DFT results

LaGeAsO6 (#188), temperature: 300 | Boltzmann equation in PET-MAD, on a structure that the potential relaxed and DFT didn't | direction-averaged lattice thermal conductivity at room temperature from the phonon BTE with a machine-learning interatomic potential 11.55 W/m·K | κ_L along the highest-κ_L direction (BTE, MLIP, 300 K) 12.62 W/m·K | lowest directional lattice thermal conductivity at room temperature from the Boltzmann transport equation with a machine-learning interatomic potential 9.41 W/m·K | κ_L,max/κ_L,min at room temperature (MLIP, BTE) 1.34 | orientation-averaged phonon thermal conductivity at room temperature excluding phonon-isotope scattering (BTE with MLIP force constants) 11.62 W/m·K | average phonon linewidth-to-frequency ratio at room temperature from the Boltzmann transport equation with a machine-learned interatomic potential 1.11 %
Zn4B6O13 (#217), temperature: 300, grain: 20 | Boltzmann equation in PET-MAD, on a structure that the potential relaxed and DFT didn't | direction-averaged lattice thermal conductivity at room temperature from the phonon BTE with a machine-learning interatomic potential 27.36 W/m·K | κ_L along the highest-κ_L direction (BTE, MLIP, 300 K) 27.36 W/m·K | lowest directional lattice thermal conductivity at room temperature from the Boltzmann transport equation with a machine-learning interatomic potential 27.36 W/m·K | κ_L,max/κ_L,min at room temperature (MLIP, BTE) 1.00 | orientation-averaged phonon thermal conductivity at room temperature excluding phonon-isotope scattering (BTE with MLIP force constants) 28.40 W/m·K | average phonon linewidth-to-frequency ratio at room temperature from the Boltzmann transport equation with a machine-learned interatomic potential 0.89 %; vs measured: thermal conductivity = 30 W/(m K) (298 K)
NiHfGe2O7 (#1), temperature: 300 | Boltzmann equation in PET-OMat, on a structure that the potential relaxed and DFT didn't | direction-averaged lattice thermal conductivity at room temperature from the phonon BTE with a machine-learning interatomic potential 4.90 W/m·K | κ_L along the highest-κ_L direction (BTE, MLIP, 300 K) 6.18 W/m·K | lowest directional lattice thermal conductivity at room temperature from the Boltzmann transport equation with a machine-learning interatomic potential 3.44 W/m·K | κ_L,max/κ_L,min at room temperature (MLIP, BTE) 1.80 | orientation-averaged phonon thermal conductivity at room temperature excluding phonon-isotope scattering (BTE with MLIP force constants) 4.93 W/m·K | average phonon linewidth-to-frequency ratio at room temperature from the Boltzmann transport equation with a machine-learned interatomic potential 2.32 %
CsMnF3 (#221), temperature: 300, grain: 50 | Boltzmann equation in PET-OMat, on a structure that the potential relaxed and DFT didn't | direction-averaged lattice thermal conductivity at room temperature from the phonon BTE with a machine-learning interatomic potential 2.53 W/m·K | κ_L along the highest-κ_L direction (BTE, MLIP, 300 K) 2.53 W/m·K | lowest directional lattice thermal conductivity at room temperature from the Boltzmann transport equation with a machine-learning interatomic potential 2.53 W/m·K | κ_L,max/κ_L,min at room temperature (MLIP, BTE) 1.00 | orientation-averaged phonon thermal conductivity at room temperature excluding phonon-isotope scattering (BTE with MLIP force constants) 2.53 W/m·K | average phonon linewidth-to-frequency ratio at room temperature from the Boltzmann transport equation with a machine-learned interatomic potential 4.98 %
Zn2SnGeP4 (#82), temperature: 300 | Boltzmann equation in PET-MAD, on a structure that the potential relaxed and DFT didn't | direction-averaged lattice thermal conductivity at room temperature from the phonon BTE with a machine-learning interatomic potential 30.96 W/m·K | κ_L along the highest-κ_L direction (BTE, MLIP, 300 K) 31.40 W/m·K | lowest directional lattice thermal conductivity at room temperature from the Boltzmann transport equation with a machine-learning interatomic potential 30.09 W/m·K | κ_L,max/κ_L,min at room temperature (MLIP, BTE) 1.04 | orientation-averaged phonon thermal conductivity at room temperature excluding phonon-isotope scattering (BTE with MLIP force constants) 34.23 W/m·K | average phonon linewidth-to-frequency ratio at room temperature from the Boltzmann transport equation with a machine-learned interatomic potential 0.73 %
MgCdS2 (R3m), temperature: 300 | Boltzmann equation in PET-MAD, on a structure that the potential relaxed and DFT didn't | direction-averaged lattice thermal conductivity at room temperature from the phonon BTE with a machine-learning interatomic potential 8.34 W/m·K | κ_L along the highest-κ_L direction (BTE, MLIP, 300 K) 10.54 W/m·K | lowest directional lattice thermal conductivity at room temperature from the Boltzmann transport equation with a machine-learning interatomic potential 3.93 W/m·K | κ_L,max/κ_L,min at room temperature (MLIP, BTE) 2.68 | orientation-averaged phonon thermal conductivity at room temperature excluding phonon-isotope scattering (BTE with MLIP force constants) 8.72 W/m·K | four-phonon scattering fraction for heat-carrying phonons at room temperature (BTE, MLIP) 15.9 %
InN (#136), temperature: 300 | Boltzmann equation in PET-MAD, on a structure that the potential relaxed and DFT didn't | direction-averaged lattice thermal conductivity at room temperature from the phonon BTE with a machine-learning interatomic potential 62.12 W/m·K | κ_L along the highest-κ_L direction (BTE, MLIP, 300 K) 74.45 W/m·K | lowest directional lattice thermal conductivity at room temperature from the Boltzmann transport equation with a machine-learning interatomic potential 55.96 W/m·K | κ_L,max/κ_L,min at room temperature (MLIP, BTE) 1.33 | orientation-averaged phonon thermal conductivity at room temperature excluding phonon-isotope scattering (BTE with MLIP force constants) 62.44 W/m·K | average phonon linewidth-to-frequency ratio at room temperature from the Boltzmann transport equation with a machine-learned interatomic potential 0.45 %; vs measured: InN (P63mc): thermal conductivity = 120 W/(m K) (295 K)
PtGeS (#29), temperature: 300, grain: 20 | Boltzmann equation in PET-MAD, on a structure that the potential relaxed and DFT didn't | direction-averaged lattice thermal conductivity at room temperature from the phonon BTE with a machine-learning interatomic potential 24.78 W/m·K | κ_L along the highest-κ_L direction (BTE, MLIP, 300 K) 27.43 W/m·K | lowest directional lattice thermal conductivity at room temperature from the Boltzmann transport equation with a machine-learning interatomic potential 20.84 W/m·K | κ_L,max/κ_L,min at room temperature (MLIP, BTE) 1.32 | orientation-averaged phonon thermal conductivity at room temperature excluding phonon-isotope scattering (BTE with MLIP force constants) 25.73 W/m·K | average phonon linewidth-to-frequency ratio at room temperature from the Boltzmann transport equation with a machine-learned interatomic potential 0.30 %